## ordered Mg0.5Zn0.5Te [I-42d, no. 122], (110)-plane biaxial strain: -0.5%
PET-OMAD-S (machine-learned potential) results
remark: without LO-TO splitting
highest Γ-point phonon frequency: 256 cm⁻¹

## TiMoN2 [Pmmn, no. 59]
PET-OMat-S (machine-learned potential) results
remark: without LO-TO splitting
highest Γ-point phonon frequency: 651 cm⁻¹

## Si2Se3 [R-3m, no. 166]
r2SCAN+rVV10 results
remark: without LO-TO splitting
highest Γ-point phonon frequency: 408 cm⁻¹

## CuSn2 [Fm-3m, no. 225], with the lattice vectors of IrSn2
DFT-PBEsol results
remark: without LO-TO splitting
highest Γ-point phonon frequency: 140 cm⁻¹

## ZnCoP2O7 [P1, no. 1]
DFT-r2SCAN results
remark: without LO-TO splitting
highest Γ-point phonon frequency: 1131 cm⁻¹

## NbAgRu [P6_3/mmc, no. 194], with the lattice vectors of NbCuAg
DFT-HSE06 results
remark: without LO-TO splitting
highest Γ-point phonon frequency: 285 cm⁻¹

## ZrS2 [R-3m, no. 166]
rVV10 results
remark: without LO-TO splitting
highest Γ-point phonon frequency: 311 cm⁻¹
measured: ZrS2 (1T trigonal (phase I), P-3m1): highest zone-centre phonon 332.7 cm⁻¹ (powder, Raman scattering)

## In4AsPSb2 [I-4, no. 82], uniaxially strained by +2% along [001]
DFT-PBEsol results
remark: without LO-TO splitting
highest Γ-point phonon frequency: 297 cm⁻¹

## orthorhombic perovskite SrZrO3 [Pnma, no. 62], (001)-plane biaxial strain: -1%
DFT-PBEsol results
remark: without LO-TO splitting
highest Γ-point phonon frequency: 788 cm⁻¹

## PtTe5 [P2/m, no. 10], shear strain of +2.25% between the [010] and [100] directions
DFT-PBEsol results
remark: without LO-TO splitting
highest Γ-point phonon frequency: 165 cm⁻¹

## ZnIn2Se4 [P-42m, no. 111], (001)-plane biaxial strain: -2%
DFT-HSE06 results
remark: without LO-TO splitting
highest Γ-point phonon frequency: 223 cm⁻¹

## CsKPdGe2 [P-6m2, no. 187], (10-10)-plane biaxial strain: +2%
SOGGA results
remark: without LO-TO splitting
highest Γ-point phonon frequency: 364 cm⁻¹

## AuGaSe2 [I-42d, no. 122]
DFT-r2SCAN results
remark: without LO-TO splitting
highest Γ-point phonon frequency: 236 cm⁻¹

## InAl3P3Sb [P3m1, no. 156]
DFT-HSE06 results
remark: without LO-TO splitting
highest Γ-point phonon frequency: 455 cm⁻¹

## 1T-SiTe2 [P-3m1, no. 164]
r2SCAN+rVV10 results
remark: without LO-TO splitting
highest Γ-point phonon frequency: 329 cm⁻¹

## Y2Ag3 [I4/mmm, no. 139]
DFT-r2SCAN results
remark: without LO-TO splitting
highest Γ-point phonon frequency: 157 cm⁻¹

## MoNb2S6 [R-3, no. 148]
rVV10 results
remark: without LO-TO splitting
highest Γ-point phonon frequency: 385 cm⁻¹

## SnMoS4 [Cm, no. 8]
rVV10 results
remark: without LO-TO splitting
highest Γ-point phonon frequency: 359 cm⁻¹

## Ba2Li3Ge [R-3m], on the lattice of Ba2Mg3Ge
DFT-HSE06 results
remark: without LO-TO splitting
highest Γ-point phonon frequency: 291 cm⁻¹

## Al3PSb2 [Imm2, no. 44], (001)-plane biaxial strain: +1.5%
DFT-r2SCAN results
remark: without LO-TO splitting
highest Γ-point phonon frequency: 407 cm⁻¹

## Mo2W3C5 [Amm2]
MACE-MPA-0 (machine-learned potential) results
remark: without LO-TO splitting
highest Γ-point phonon frequency: 634 cm⁻¹

## Mg2Y3Sc [P4/mmm, no. 123], uniaxially strained by -1.5% along [100]
DFT-r2SCAN results
remark: without LO-TO splitting
highest Γ-point phonon frequency: 226 cm⁻¹

## 3R-NbSe2 [R3m, no. 160]
r2SCAN+D3(BJ) results
remark: without LO-TO splitting
highest Γ-point phonon frequency: 284 cm⁻¹

## Zr2TiCu [P4/mmm, no. 123]
DFT-r2SCAN results
remark: without LO-TO splitting
highest Γ-point phonon frequency: 236 cm⁻¹

## Re5Ga [Cmmm, no. 65], with the lattice vectors of Mn5Ga
MACE-MPA-0 (machine-learned potential) results
remark: doubtful: it relaxed to a cell whose proportions differ from the given one's by over 8%; without LO-TO splitting
highest Γ-point phonon frequency: 351 cm⁻¹

## Li2CaGeSe2S2 [Fmm2, no. 42]
DFT-r2SCAN results
remark: without LO-TO splitting
highest Γ-point phonon frequency: 397 cm⁻¹

## In2ZrF6 [P-3m1]
rVV10 results
remark: without LO-TO splitting
highest Γ-point phonon frequency: 546 cm⁻¹

## Al2Si2O7 [C2/m, no. 12]
DFT-PBEsol results
remark: without LO-TO splitting
highest Γ-point phonon frequency: 1220 cm⁻¹

## TiSe [P6_3/mmc, no. 194], [0001] axis strained by +1%, remaining dimensions unchanged
DFT-PBEsol results
remark: without LO-TO splitting
highest Γ-point phonon frequency: 266 cm⁻¹

## ScTiW4 [F-43m], on the lattice of ScTiFe4
SevenNet-0 (machine-learned potential) results
remark: without LO-TO splitting
highest Γ-point phonon frequency: 374 cm⁻¹

## SrMg5P4 [P-3m1]
DFT-r2SCAN results
remark: without LO-TO splitting
highest Γ-point phonon frequency: 359 cm⁻¹

## arsenopyrite-type IrN2, uniaxially strained by -0.75% along [100]
DFT-PBEsol results
remark: without LO-TO splitting
highest Γ-point phonon frequency: 892 cm⁻¹